Simulation summary

Formula & Space group & experiment & Theory & V/N [Å³ per atom] \\
\hline
tetragonal Mo1 N1 Ti1 & I4̄m2 & - & MACE-MPA-0 (machine-learned potential) & 12.2 \\
monoclinic Cd1 Mg7 S4 Se2 Te2 & Pm & - & PET-MAD-S 1.6+D3(BJ) (machine-learned potential) & 25.9 \\
tetragonal Ag2 Li1 Mg1 & P4/mmm & - & DFT-PBE & 17.5 \\
GeSi3 & Pmn21 & - & DFT (LDA) & 20.1 \\
Ta2O5 & Cmmm & Ta2O5 (Pmmm): volume 12.73 Å³/atom (diffraction) & DFT-PBE & 14.1 \\
cubic Cu3 O4 & Fd3̄m & - & CHGNet 0.3.0 (machine-learned potential) & 10.3 \\
trigonal Te & P3121 & volume 33.77 Å³/atom (diffraction) & vdW-DF2 & 39.6 \\
trigonal ordered LiSe₀.₇₅S₀.₂₅ & P3m1 & - & r²SCAN+rVV10 & 18.4 \\